sodium alanate (Cmcm, no. 63) by optB88-vdW -> theoretical smallest direct gap 5.175 eV
Ca2Co3Zn (R-3m, no. 166) by MACE-MPA-0 (machine-learned potential) -> formation energy 0.03 eV/atom
Ag4SnSb (P4/mmm, no. 123), +1.5% biaxial strain in the (110) plane, other dimensions held by OFR2 -> density of states within about 0.2 eV of the Fermi level 0.348 states/eV per atom, energy relative to the unstrained cell 4.968 meV/atom, mean in-plane stress, positive in tension 2.664 GPa
SrGdAu2Ga2 (P-3m1, no. 164) by r2SCAN meta-GGA -> net magnetic moment 1.22 μB/atom
RhCd2 (P4/mmm) by WC -> theoretical band gap 0.00 eV
K2H6GeO6 (R-3) by MACE-MPA-0 (machine-learned potential) -> bulk modulus 35 GPa
B11 TiCu, -1.2% biaxial strain in the (100) plane by EAM (force field) -> lowest optical phonon at the zone centre (negative if imaginary) 163.3 cm⁻¹
W6ZnSi (Pm-3) by HSE06 hybrid DFT -> theoretical band gap 0.00 eV
t-lanthanum niobate by HSE06 hybrid DFT -> volume 14.1 Å³/atom; vs experiment: LaNbO4 (C2/c): volume = 13.95 Å³/atom (diffraction)
Mo2Al (Cmcm, no. 63) by PET-OMat-S (machine-learned potential) -> shear modulus (Hill average) 64.14 GPa, Young's modulus (Hill average) 172.5 GPa, Poisson's ratio (Hill average) 0.344, longitudinal speed of sound in a polycrystal 5.894 km/s, transverse speed of sound in a polycrystal 2.872 km/s, elastic Debye temperature 384.6 K
zinc-blende germanium carbide by LAK -> theoretical band gap 2.36 eV
Cu3ScIn2O6 (C2/m, no. 12) by PET-OMAD-S (machine-learned potential) -> bulk modulus 136 GPa
AgHg2AlO4 (I-42m, no. 121) by r2SCAN+rVV10 -> formation energy -1.15 eV/atom
GePtS3Se (C2/m, no. 12) by r2SCAN meta-GGA -> density 5.907 g/cm³, mean distance to the nearest neighbour 2.409 Å, lattice constant a 11.95 Å, lattice constant b 7.241 Å, lattice constant c 6.912 Å, β of the conventional cell 123.6 °
Cd4BeSeTe4 (I-4m2, no. 119) by SOGGA -> hole mass (harmonic mean over directions) 0.184 m_e
Be2SnSiAs4 (I-4, no. 82), -1.6% biaxial strain in the (110) plane by HSE06 hybrid DFT -> volume 20.0 Å³/atom
TiIrRhIn (I-4m2, no. 119) by DFT-LDA -> density of states within about 0.2 eV of the Fermi level 0.301 states/eV per atom, mean Fermi velocity 6.398 10⁵ m/s
Mg2Cu3Zn3 (Amm2, no. 38) by HSE06 hybrid DFT -> density of states within about 0.2 eV of the Fermi level 0.209 states/eV per atom
HfVI6 (C2/m, no. 12), +0.75% biaxial strain in the (0001) plane by HSEsol -> net magnetic moment 0.00 μB/atom
Ga4PAs2Sb (I-42m, no. 121) by WC -> theoretical smallest direct gap 0.388 eV
anatase hafnium oxide, at 6 GPa by optB88-vdW -> volume 13.7 Å³/atom; vs experiment: HfO2 (P21/c) at ambient pressure: volume = 11.53 Å³/atom (diffraction)
SrCa2Zr3N6 (C2/m, no. 12) by vdW-DF2 (remark: doubtful) -> mean electron effective mass 0.31 m_e
MgZnSSe (P63mc, no. 186) by r2SCAN meta-GGA -> lattice constant a 4.015 Å, lattice constant c 13.02 Å, density 3.669 g/cm³, mean distance to the nearest neighbour 2.394 Å, shortest distance from S to its first shell of neighbours 2.338 Å, longest distance from S to its first shell of neighbours 2.436 Å
Ni2CuZn4 (I4/mmm) by SevenNet-l3i5 (machine-learned potential) -> volume 13.7 Å³/atom